Q: What does DFT-PBEsol give for an atomically thin sheet of BiSnSbTe4?
A: The electron affinity is 4.38 eV.

Task: estimate the RPBE result for rock-salt RbBr in Fm-3m.
Answer: volume 47.7 Å³/atom
In experiments on it, the volume is 40.65 Å³/atom (diffraction).

Q: What does PET-OMat-S+D3(BJ) (machine-learned potential) give for Ga4TeSe2S in P3m1?
A: The volume is 25.1 Å³/atom.

Q: What does SevenNet-l3i5 (machine-learned potential) give for SiGe3 in P-4m2 ((001) biaxial strain, ε∥ = +3.6%, ε⊥ = 0)?
A: The energy relative to the unstrained cell is 27.57 meV/atom and the mean in-plane stress, positive in tension is 4.934 GPa.

Task: estimate the DFT-PBE result for Co3CaSi6 in Cmcm.
Answer: largest spin moment on one atom 0.000 μB

Q: What does DFT-PBEsol give for TiAlSnLaO6 in F-43m?
A: The electron effective mass is 1.35 m_e.

Task: estimate the HSE06@PBE result for In2GeSiO7 in Pm (on the lattice of Y2GeSiO7).
Answer: theoretical smallest direct gap 3.123 eV

Q: What does DFT (r2SCAN) give for Al3In3N5P in P3m1 ((0001) biaxial strain, ε∥ = +2.4%, ε⊥ = 0)?
A: The density of states within about 0.4 eV of the Fermi level is 0.073 states/eV per atom and the mean in-plane stress, positive in tension is 6.627 GPa.

Q: What does EAM (force field) give for MoTa2 in Fmmm?
A: The bulk modulus is 216 GPa.

Q: What does DFT-PBE give for Ta4WHf2C7 in Cm?
A: The volume is 11.4 Å³/atom.

Task: estimate the DFT-PBE result for Co3ErSi2 in Imma.
Answer: volume 13.4 Å³/atom

Task: estimate the LAK result for Al2YBiO6 in I-42m (at 4 gigapascals).
Answer: electron effective mass 0.32 m_e

Task: estimate the DFT-PBE result for MnLaSi2 in Cmcm (biaxially strained by +2% in the (010) plane).
Answer: magnetic moment 0.45 μB/atom
When unstrained MnLaSi2 (Cmcm) is measured, the saturation moment per atom is 0.45 μB (powder, 4.2 K, magnetisation extrapolated to infinite field).

Q: What does hybrid DFT (HSE06) give for BiNaSe2 in P4/mmm?
A: The theoretical band gap is 0.00 eV.

Task: estimate the PET-OMAD-S (machine-learned potential) result for Al2ScYP4 in R-3m.
Answer: volume 18.0 Å³/atom

Q: What does DFT (LDA) give for C in R-3m (+2.4% biaxial strain in the (0001) plane, other dimensions held)?
A: The theoretical band gap is 0.00 eV.
Experimentally, unstrained C (phase not stated) has a band gap of 5.5 eV (293 K, insulating carbon).